Computed values

* Rb₃FeH₆ (Fm3̄m): MACE-MPA-0 (machine-learned potential) bulk modulus B 26 GPa
* Co₂PtPd (P4/nmm): PBEsol bulk modulus B 235 GPa
* Mn₃Fe₂Ni (P3m1): PBEsol bulk modulus B 253 GPa
* WMo2Co (R-3m): EAM (force field) (remark: doubtful: it relaxed to a cell whose proportions differ from the given one's by over 8%) bulk modulus B 133 GPa
* Bi₂SSe₂ (R3m): SevenNet-l3i5+D3(BJ) (machine-learned potential) bulk modulus B 34 GPa
* Sr₃Fe₂O₄I₂ (I4/mmm): r2SCAN bulk modulus B 34 GPa
* rutile VO₂: PBEsol bulk modulus B 248 GPa [experimental value: VO2 (monoclinic M1, P21/c): bulk modulus = 194 GPa (single crystal, 300 K, single-crystal XRD equation of state)]
* Cd₂BeS₂Se (Imm2): PET-MAD-S 1.6 (machine-learned potential) bulk modulus B 65 GPa
* ScBi₃Sb₂Se₉ (P3m1): MACE-MPA-0+D3(BJ) (machine-learned potential) bulk modulus B 38 GPa
* NiH₃ (Pm3̄m): PBEsol bulk modulus B 198 GPa
* InSc₃N₄ (Imm2), at the lattice parameters of GaSc₃N₄: PET-MAD-S 1.6 (machine-learned potential) bulk modulus B 203 GPa
* LuCuO2 (P63/mmc): BEEF-vdW bulk modulus B 116 GPa
* Nb3Co4Ge4 (Immm): PBEsol bulk modulus B 212 GPa
* Cs2MgGe (Cmcm), on the lattice of Cs2MgPb: r2SCAN bulk modulus B 5 GPa
* MgCd₃SSe₃ (P3m1): PBEsol bulk modulus B 53 GPa
* Sc4AsSe3 (I4/mmm): PBEsol bulk modulus B 91 GPa
* Al₅PSb₄ (I4̄): PBEsol bulk modulus B 59 GPa
* Ta₂IrNi₈ (C2/m): PET-OMat-S (machine-learned potential) bulk modulus B 218 GPa
* Ba₄ZnAg₂Al (C2): MACE-MPA-0 (machine-learned potential) bulk modulus B 19 GPa
* NaIn3As2Se2 (P-4m2): SG4 bulk modulus B 39 GPa
* K2NiF4-type Sr₂HfO₄: PBEsol bulk modulus B 134 GPa
* IrCu (I4₁/amd): r2SCAN bulk modulus B 262 GPa
* AgAl₂Te₄ (P4̄2m): HSE06 bulk modulus B 29 GPa
* Al₂HfVN₄ (R3m): SevenNet-l3i5 (machine-learned potential) bulk modulus B 304 GPa